{"formula": "In3AsSb2", "sg": "#44", "case": "at 1 GPa", "xc": "DFT (PBEsol)", "lowest optical-branch frequency at the BZ center (negative for an imaginary mode) [cm-1]": 38.56}
{"formula": "PdCoSi4", "sg": "#166", "xc": "MACE-MPA-0 (machine-learned potential)", "mean atomic volume [Å³ per atom]": 14.5}
{"formula": "Nd2PdO4", "sg": "I4/mmm", "xc": "DFT (PBEsol)", "mean atomic volume [Å³ per atom]": 13.3}
{"formula": "InVTe4", "sg": "#187", "case": "antiferromagnetic order between adjacent (10-10) planes", "xc": "DFT-LDA", "calculated band gap [eV]": 0.00}
{"formula": "La2Fe3AlSi", "sg": "#14", "xc": "DFT (PBE)", "lattice constant a [Å]": 7.047, "b-axis lattice constant [Å]": 6.356, "c-axis length [Å]": 12.67, "β angle of the conventional unit cell [deg]": 91.80}
{"formula": "CdZnO2", "sg": "#156", "xc": "HSE06 hybrid DFT", "calculated band gap [eV]": 1.24}
{"formula": "zinc-blende InSb", "sg": "F-43m", "case": "+3% biaxial strain in the (001) plane, other dimensions held", "xc": "DFT (PBEsol)", "remark": "without LO-TO splitting", "ω_max(Γ) [cm-1]": 162, "experiment": "unstrained InSb (zincblende, F-43m): highest zone-centre phonon 179.6 cm⁻¹ (300 K, polarized micro-Raman)"}
{"formula": "Cu2InGaTe4", "sg": "#82", "case": "ε_[001] = +1.5%, uniaxial", "xc": "DFT (PBEsol)", "mean atomic volume [Å³ per atom]": 28.2}
{"formula": "As2Te2ClI", "sg": "#156", "xc": "PBE+D3(BJ)", "heat of formation [eV atom⁻¹]": -0.32}
{"formula": "Ta5NbC6", "sg": "#47", "xc": "DFT-LDA", "remark": "doubtful: it includes the strain energy of another functional's geometry", "heat of formation [eV atom⁻¹]": -0.72}
{"formula": "K3BiV2O8", "sg": "P-3m1", "xc": "PBE+U", "mean atomic volume [Å³ per atom]": 17.8}
{"formula": "Zn3SO2", "sg": "#36", "case": "(001)-plane biaxial strain: +1.5%", "xc": "DFT (PBE)", "direction-averaged hole mass m_h (harmonic mean) [m0]": 0.431, "strain energy [meV/atom]": 3.469, "average of the two in-plane principal stresses (tension taken as positive) [GPa]": 2.583}